Simulation summary

| Compound | Symmetry | System | Method | Remark | Result | lab value |
|---|---|---|---|---|---|---|
| AlGaNP | R3m | Si_P, 1 out of 7 | DFT-PBEsol | - | cell parameter a 3.476 angstrom; lattice constant c 17.72 angstrom; ⟨dNN⟩ (dopant site, 4-fold coordination) 2.337 angstrom; volume change per atom 0.087 % | - |
| C2HfSi | R3m | (11-20) surface, 6.6 Å slab | DFT-PBEsol | - | CBM depth below vacuum 3.0 eV | - |
| FeNi6Pt | Fm-3m | neutral Ni_Pt, pure-element reservoirs, 32-atom supercell | DFT-r2SCAN | - | defect formation enthalpy ΔHf 0.5 eV | - |
| Mn3AlC | Pm-3m | - | revTPSS | - | calculated Eg 0.0 eV | - |
| O2Si | - | (001) film, around 7 angstroms thick, outermost oxygen swapped out for sulfur | HSE06@PBE | - | valence band maximum below the vacuum level 7.9 eV | - |
| Pb2SSe | P4/mmm | (110) surface, 12.0 Å slab | DFT-PBE | - | calculated Eg 1.0 eV | bulk PbS0.5Se0.5 (alloy, Fm-3m): band gap = 0.33 eV (300 K) |
| ilmenite-type ZnGeO3 | R-3 | In substituting for Zn, 1 in 8 | DFT-PBE | doubtful | substitution energy 1.1 eV | - |
| Pb5Se3Te2 | C2/m | (100) surface, 6.5 Å slab | DFT-PBE | - | calculated Eg 0.4 eV | - |
| YB2C2 | P4/mbm | (101) surface, 10.2 Å film | DFT-PBEsol | - | surface formation energy 2.1 J/m² | - |
| LaLuO3 | P21/m | (010) surface, 3.8 Å slab | DFT-PBE | - | valence band maximum below the vacuum level 4.7 eV | - |
| Al4C | R-3m | - | DFT-r2SCAN | - | calculated Eg 0.0 eV | - |
| C16 NiZr2 | I4/mcm | (101) surface, 8.0 Å slab | DFT-r2SCAN | - | work function φ 3.5 eV | - |